K2ZnMn2O7 [P-421m] (double counting: following, kelvin: 600) was studied in PBEsol+DMFT at 600 K, paramagnetic, where its calculated energy gap of the paramagnetic state from dynamical mean-field theory equals 1.1 eV, its maximum persistent local magnetic moment along one axis in the paramagnetic state (DMFT) equals 1.8 μ_B and its maximum root-mean-square z component of the instantaneous local moment in DMFT equals 2.30 μ_B. Within PBEsol+DMFT at 600 K, paramagnetic, CoPtO3 [R-3] (double counting: following, kelvin: 600) is found to have a calculated energy gap of the paramagnetic state from dynamical mean-field theory of 1.9 eV, a maximum persistent local magnetic moment along one axis in the paramagnetic state (DMFT) of 2.9 μ_B and a maximum root-mean-square z component of the instantaneous local moment in DMFT of 2.89 μ_B. Within PBEsol+DMFT at 600 K, paramagnetic, Sr2CrO4 [I4/mmm] (double counting: following, kelvin: 600) is found to have a calculated energy gap of the paramagnetic state from dynamical mean-field theory of 0.0 eV, a m*/m_DFT from DMFT of 4.8, a DMFT Sommerfeld coefficient Cel/T per formula unit of 148.4 mJ/(mol K²), a maximum persistent local magnetic moment along one axis in the paramagnetic state (DMFT) of 1.9 μ_B and a maximum root-mean-square z component of the instantaneous local moment in DMFT of 2.31 μ_B. KVCl3 [P63/mmc] (double counting: following, kelvin: 600) was studied in PBEsol+DMFT at 600 K, paramagnetic, where its calculated energy gap of the paramagnetic state from dynamical mean-field theory equals 2.3 eV, its maximum persistent local magnetic moment along one axis in the paramagnetic state (DMFT) equals 2.9 μ_B and its maximum root-mean-square z component of the instantaneous local moment in DMFT equals 3.01 μ_B. rosiaite-type manganese(II) antimonate (double counting: following, kelvin: 600) was studied in PBEsol+DMFT at 600 K, paramagnetic, where its calculated energy gap of the paramagnetic state from dynamical mean-field theory equals 2.6 eV, its maximum persistent local magnetic moment along one axis in the paramagnetic state (DMFT) equals 4.9 μ_B and its maximum root-mean-square z component of the instantaneous local moment in DMFT equals 4.89 μ_B. Experimentally, MnSb2O6 (P321) has a band gap of 1.78 eV (nanostructure, photoacoustic spectroscopy). Within PBEsol+DMFT at 600 K, paramagnetic, Lu2Mn2O5 [Cmcm] (double counting: following, kelvin: 600) is found to have a calculated energy gap of the paramagnetic state from dynamical mean-field theory of 3.9 eV, a maximum persistent local magnetic moment along one axis in the paramagnetic state (DMFT) of 4.8 μ_B and a maximum root-mean-square z component of the instantaneous local moment in DMFT of 4.85 μ_B. Within PBEsol+DMFT at 600 K, paramagnetic, layered LiVO2 (double counting: following, kelvin: 600) is found to have a calculated energy gap of the paramagnetic state from dynamical mean-field theory of 0.5 eV, a maximum persistent local magnetic moment along one axis in the paramagnetic state (DMFT) of 1.9 μ_B and a maximum root-mean-square z component of the instantaneous local moment in DMFT of 2.13 μ_B. SrMnO3 [Pm-3m] (double counting: following, kelvin: 600) was studied in PBEsol+DMFT at 600 K, paramagnetic, where its calculated energy gap of the paramagnetic state from dynamical mean-field theory equals 1.5 eV, its maximum persistent local magnetic moment along one axis in the paramagnetic state (DMFT) equals 2.9 μ_B and its maximum root-mean-square z component of the instantaneous local moment in DMFT equals 3.12 μ_B. Experiment gives SrMnO3 (4H hexagonal perovskite, P63/mmc) a band gap of 2.5 eV (film, UV-Vis transmission). Within PBEsol+DMFT at 600 K, paramagnetic, Li2MnSiO4 (lithium manganese orthosilicate) [I-4] (double counting: following, kelvin: 600) is found to have a calculated energy gap of the paramagnetic state from dynamical mean-field theory of 4.9 eV, a maximum persistent local magnetic moment along one axis in the paramagnetic state (DMFT) of 4.8 μ_B and a maximum root-mean-square z component of the instantaneous local moment in DMFT of 4.84 μ_B. CrVO3 [R-3] (double counting: following, kelvin: 600) was studied in PBEsol+DMFT at 600 K, paramagnetic, where its calculated energy gap of the paramagnetic state from dynamical mean-field theory equals 0.9 eV and its maximum persistent local magnetic moment along one axis in the paramagnetic state (DMFT) equals 2.9 μ_B. LaFeO4 [I41/amd] (double counting: following, kelvin: 600) was studied in PBEsol+DMFT at 600 K, paramagnetic, where its calculated energy gap of the paramagnetic state from dynamical mean-field theory equals 0.4 eV, its maximum persistent local magnetic moment along one axis in the paramagnetic state (DMFT) equals 2.7 μ_B and its maximum root-mean-square z component of the instantaneous local moment in DMFT equals 3.02 μ_B. Within PBEsol+DMFT at 600 K, paramagnetic, TlVI3 [P63/mmc] (double counting: following, kelvin: 600) is found to have a calculated energy gap of the paramagnetic state from dynamical mean-field theory of 1.5 eV, a maximum persistent local magnetic moment along one axis in the paramagnetic state (DMFT) of 3.0 μ_B and a maximum root-mean-square z component of the instantaneous local moment in DMFT of 3.10 μ_B. Within PBEsol+DMFT at 600 K, paramagnetic, SrCoGe2O6 [P-31m] (double counting: following, kelvin: 600) is found to have a calculated energy gap of the paramagnetic state from dynamical mean-field theory of 3.8 eV, a maximum persistent local magnetic moment along one axis in the paramagnetic state (DMFT) of 2.9 μ_B and a maximum root-mean-square z component of the instantaneous local moment in DMFT of 2.88 μ_B. Within PBEsol+DMFT at 600 K, paramagnetic, MnB2O4 [I-4] (double counting: following, kelvin: 600) is found to have a calculated energy gap of the paramagnetic state from dynamical mean-field theory of 6.3 eV, a maximum persistent local magnetic moment along one axis in the paramagnetic state (DMFT) of 4.9 μ_B and a maximum root-mean-square z component of the instantaneous local moment in DMFT of 4.88 μ_B. Within PBEsol+DMFT at 600 K, paramagnetic, B1 manganese monoxide (double counting: following, kelvin: 600) is found to have a calculated energy gap of the paramagnetic state from dynamical mean-field theory of 2.9 eV, a maximum persistent local magnetic moment along one axis in the paramagnetic state (DMFT) of 4.8 μ_B and a maximum root-mean-square z component of the instantaneous local moment in DMFT of 4.85 μ_B. In experiments on MnO (Fm-3m), the band gap is 3.7 eV. Within PBEsol+DMFT at 600 K, paramagnetic, La2MnO4 [Cmce] (double counting: following, kelvin: 600) is found to have a calculated energy gap of the paramagnetic state from dynamical mean-field theory of 1.4 eV, a maximum persistent local magnetic moment along one axis in the paramagnetic state (DMFT) of 4.8 μ_B and a maximum root-mean-square z component of the instantaneous local moment in DMFT of 4.78 μ_B.